DFT results

Within r²SCAN, glaserite-type K3YV2O8 is found to have a computed minimum direct band gap of 3.91 eV. Within HSE06, Tl2MgHgF6 in Fm-3m is found to have a computed minimum direct band gap of 4.62 eV. Cu3BS3 in Cc was studied in HSE06, where its computed minimum direct band gap equals 2.57 eV. K3Cu2AgP2 in C2/m was studied in HSE06, where its computed minimum direct band gap equals 2.05 eV. TlHg3O2F3 in Cmc21 was studied in HSE06, where its computed minimum direct band gap equals 3.14 eV. CaCoTc2O6 in Pmc2_1, #26 was studied in r2SCAN+U, where its computed minimum direct band gap equals 1.42 eV. Within HSE06, S2N2 in P21/c is found to have a computed minimum direct band gap of 3.89 eV. KGeBr3 in Imma, #74 was studied in r2SCAN+rVV10, where its computed minimum direct band gap equals 0.91 eV. Within r2SCANh, NaLiCdSe2 in P3m1 is found to have a computed minimum direct band gap of 2.21 eV, a crystal density of 4.31 g/cm^3 and a signed distance to the hull of all other phases (positive above) of -25 meV atom⁻¹. Within r2SCAN+U+rVV10, NaFeCl4 in P2_12_12_1, #19 is found to have a computed minimum direct band gap of 2.79 eV. Ra2BaTiS5 in Fmmm, #69 was studied in HSE06, where its computed minimum direct band gap equals 2.34 eV. ordered Sr1.25Ca0.75Si in Pm, #6 was studied in HSE06, where its computed minimum direct band gap equals 0.83 eV. Within HSE06, NaCuTe in P6_3/mmc, #194 is found to have a computed minimum direct band gap of 1.69 eV. Within r²SCAN, Ba9Sr11O20 in P4/mmm is found to have a computed minimum direct band gap of 2.14 eV. Within HSE06, double perovskite Ba2InNbO6 is found to have a computed minimum direct band gap of 5.25 eV, a crystal density of 6.76 g/cm^3 and a signed distance to the hull of all other phases (positive above) of -55 meV atom⁻¹. Within r²SCAN, Na3(CO3)F in R32, #155 is found to have a computed minimum direct band gap of 4.31 eV. Within HSE06, NiAl2S4 in P-3m1, #164 is found to have a computed minimum direct band gap of 2.58 eV. Within HSE06, HfNBr in Pmmn is found to have a computed minimum direct band gap of 3.22 eV. Ba3PbHf2O9 in P-3c1 (no spin) was studied in r2SCANh, where its computed minimum direct band gap equals 4.45 eV and its crystal density equals 8.37 g/cm^3. Within r2SCANh, 2H-WSeS is found to have a computed minimum direct band gap of 2.20 eV, a crystal density of 8.10 g/cm^3 and a signed distance to the hull of all other phases (positive above) of 9 meV atom⁻¹. When WSeS (alloy, P63/mmc) is measured, the optical gap is 1.77 eV (1 layer, micro-photoluminescence peak). TlCu3Br4 in I-42m, #121 was studied in r2SCAN+rVV10, where its computed minimum direct band gap equals 1.43 eV. Within HSE06, Li2Pt3S4 in Immm is found to have a computed minimum direct band gap of 1.78 eV. SrCu2ZnO4 in I4mm, #107 was studied in HSE06, where its computed minimum direct band gap equals 2.35 eV and its crystal density equals 5.29 g/cm^3. Within HSE06, Cd(NH2)I in Pmm2, #25 is found to have a computed minimum direct band gap of 2.61 eV.